First-principles data

According to MACE-MPA-0 (machine-learned potential), TiAgRhRu in F-43m, cubic has a GH of 30.44 GPa, a VRH-averaged elastic modulus E of 85.98 GPa, a single-crystal elastic constant C11 of 195.0 GPa, a single-crystal elastic constant C12 of 147.6 GPa, a single-crystal elastic constant C44 of 36.02 GPa and an isotropic Poisson ratio (VRH) of 0.412.
When Pd (Fm-3m) is measured, the volume is 14.75 Å³/atom (diffraction). According to AM05, Pd (palladium) has a cell volume per atom of 14.6 Å3/atom.
In experiments on Ir (Fm-3m), the volume is 14.15 Å³/atom (diffraction). At the PET-MAD-S 1.6 (machine-learned potential) level, fcc Ir in Fm-3m shows a cell volume per atom of 14.3 Å3/atom.
According to GGA-PBEsol, half-Heusler NiTiSi has a density of 5.327 g/cm3, an average distance from each atom to its closest neighbor of 2.389 angstrom, an a of 5.517 angstrom and a mean bond length between the Si site and its 4 nearest neighbours of 2.389 angstrom.
According to PET-OMAD-S (machine-learned potential), MgCdS2 in P-4m2 (+3% biaxial strain in the (001) plane) has an orientation-averaged phonon thermal conductivity at 300 K of 10.69 W/mK, a lattice thermal conductivity perpendicular to the c axis at 300 K of 12.01 W/mK, a lattice thermal conductivity in the c direction at 300 K of 8.025 W/mK and an isotropic average of the lattice thermal conductivity tensor at 300 K in the absence of isotopic disorder of 11.02 W/mK.
At the PET-MAD-S 1.6 (machine-learned potential) level, Al2BAs3 in I-4m2 (-1.5% biaxial strain in the (110) plane) shows an orientation-averaged phonon thermal conductivity at 300 K of 61.85 W/mK, a lattice thermal conductivity perpendicular to the c axis at 300 K of 70.40 W/mK and an isotropic average of the lattice thermal conductivity tensor at 300 K in the absence of isotopic disorder of 62.46 W/mK.
At the GGA-PBE level, L12 Co3Ta shows a DOS within ~0.2 eV of EF of 0.992 states/eV per atom and a ⟨vF⟩ of 2.448 10⁵ m/s.
Experiment gives Na2S (Fm-3m) at ambient pressure a volume of 23.39 Å³/atom (diffraction). According to GGA-PBE, antifluorite sodium sulfide (external pressure of 2 GPa) has a cell volume per atom of 22.4 Å3/atom.
According to PET-OMAD-S (machine-learned potential), AuCaAs in F-43m, cubic has a B0 of 68 GPa.
In experiments on Si (Fd-3m), the volume is 20.02 Å³/atom (diffraction). According to PET-OMAD-S (machine-learned potential), hexagonal diamond Si in P63/mmc has a cell volume per atom of 20.0 Å3/atom.
As measured, unstrained KTaO3 (cubic perovskite, Pm-3m) has a highest zone-centre phonon of 838 cm⁻¹ (295 K, infrared reflectance). At the GGA-PBEsol level, KTaO3 in Pm-3m (-2.4% biaxial strain in the (001) plane) (remark: without LO-TO splitting) shows a maximum zone-center phonon frequency (no LO-TO splitting) of 630 cm-1.
At the GW (G0W0 from PBE) level, antifluorite Rb2Te in Fm-3m shows a calculated direct band gap of 3.626 eV.
At the LDA level, BeSO4 (beryllium sulfate) in I-4, tetragonal (under biaxial strain of +2% in the (001) plane, other dimensions fixed) shows a calculated band gap of 6.97 eV.
At the PBE+D3(BJ) level, rutile magnesium fluoride in P4_2/mnm, tetragonal (uniaxial [001] strain of +2%) shows a hole eff. mass (directional harmonic avg.) of 3.043 m_e, an elastic strain energy of 1.930 meV atom⁻¹ and a σ (uniaxial, tension positive) of 3.133 GPa.
As measured, Mg (P63/mmc) has a resistivity of 4.39 μΩ cm (polycrystal, 293 K, handbook value). At the GGA-PBEsol level, alpha-magnesium shows a bulk resistivity at room temperature of 3.7 μΩ·cm.
At the HSE06@PBE level, YRbS2 in R-3m, rhombohedral shows a calculated direct band gap of 4.057 eV.
At the GGA-PBEsol level, AlTa3C in Pm-3m, cubic shows a DOS within ~0.2 eV of EF of 1.320 states/eV per atom, a GH of 16.03 GPa, a VRH-averaged elastic modulus E of 46.97 GPa, a single-crystal elastic constant C11 of 254.4 GPa, a single-crystal elastic constant C12 of 204.3 GPa and a single-crystal elastic constant C44 of 11.80 GPa.
According to GGA-PBEsol, Co2LaB2 in I4/mmm, tetragonal (uniaxial [001] strain of +3%) has a DOS within ~0.2 eV of EF of 0.450 states/eV per atom, a direction-averaged ωp of 3.868 eV, a basal-plane Drude plasma energy ħω_p of 3.619 eV, a c-axis Drude plasma frequency of 4.321 eV, a ⟨ρλ⟩ (orientational average) of 13.66 10⁻¹⁶ Ω m² and a resistivity–mean free path product in the basal plane of 15.25 10⁻¹⁶ Ω m².
According to SevenNet-0 (machine-learned potential), merenskyite (palladium ditelluride) ((0001)-plane biaxial strain: +1.6%) has a lowest zone-center optical phonon frequency (negative if imaginary) of 55.34 cm-1.
At the GW (G0W0 from PBE) level, cubic lithium sulfide ((110)-plane biaxial strain: +3%) shows a calculated band gap of 4.89 eV.
As measured, RuTi (Pm-3m) at ambient pressure has a volume of 14.42 Å³/atom (diffraction). At the PET-OMat-S (machine-learned potential) level, CsCl-type RuTi (external pressure of 4.5 GPa) shows a cell volume per atom of 14.3 Å3/atom.
At the GGA-PBEsol level, Ni2Y in Fd-3m, cubic shows a direction-averaged ωp of 2.846 eV and a ⟨ρλ⟩ (orientational average) of 24.44 10⁻¹⁶ Ω m².
At the GGA-PBEsol level, TiAl3-type Ga3Ta (under biaxial strain of +2.4% in the (001) plane, other dimensions fixed) shows a ρ0λ along c of 30.81 10⁻¹⁶ Ω m², an elastic strain energy of 18.83 meV atom⁻¹ and a direction-averaged in-plane stress σip (positive for tension) of 7.527 GPa.
According to PET-OMAD-S (machine-learned potential), In3AlP4 in P-43m, cubic has a ΔEf of -0.29 eV/atom.
Measurements on LiH (Fm-3m) at ambient pressure find a shear modulus of 36.5 GPa (polycrystal, 298 K, 7Li isotope, Voigt average of single-crystal constants, ultrasound), a Young's modulus of 78.1 GPa (polycrystal, 298 K, 6Li isotope, ultrasound), a C12 of 15 GPa (single crystal, ultrasonic) and a C44 of 46.04 GPa (single crystal, 298 K, natural Li isotopes, adiabatic). Measurements on LiH (NaCl type, Fm-3m) at ambient pressure find a C11 of 67.5 GPa (single crystal, 298 K, 7Li isotope, ultrasonic). According to LDA, LiH in Fm-3m (at 20 GPa) has a GH of 83.46 GPa, a VRH-averaged elastic modulus E of 196.2 GPa, a single-crystal elastic constant C11 of 246.3 GPa, a single-crystal elastic constant C12 of 27.88 GPa and a single-crystal elastic constant C44 of 69.65 GPa.
According to GGA-PBEsol, NaTl-type lithium aluminide ((001)-plane biaxial strain: +1%) has a resistivity–mean free path product in the basal plane of 29.41 10⁻¹⁶ Ω m², a ρ0λ along c of 39.91 10⁻¹⁶ Ω m², an elastic strain energy of 0.519 meV atom⁻¹ and a direction-averaged in-plane stress σip (positive for tension) of 0.563 GPa.
Experiment gives SiC (P63mc) a band gap of 3.2 eV (2H). At the GW (G0W0 from PBE) level, wurtzite silicon carbide shows a calculated band gap of 3.13 eV.
At the PET-OMAD-S (machine-learned potential) level, PtCuAl2 in P2/m shows a cell volume per atom of 14.0 Å3/atom.
According to GGA-PBEsol, antifluorite magnesium germanide has a cell volume per atom of 21.5 Å3/atom.
According to GGA-PBE, Sr4SeS3 in Pm-3m, cubic (remark: doubtful: it includes the strain energy of another functional's geometry) has a SrS–SrSe mixing energy (Fm-3m endmembers as reference) of 11.29 meV atom⁻¹.
At the PET-OMAD-S (machine-learned potential) level, MgCd2Te3 in I-4m2 shows a cell volume per atom of 33.9 Å3/atom.
At the GFN1-xTB (tight binding) level, SiSn in P-6m2, hexagonal shows a cell volume per atom of 27.3 Å3/atom.